Computed values

In the lab, HfV2 (Fd-3m) shows a volume of 16.54 Å³/atom (diffraction).
Q: What does PBE give for C15 HfV2 in Fd-3m?
A: The volume per atom is 16.3 Å³ per atom.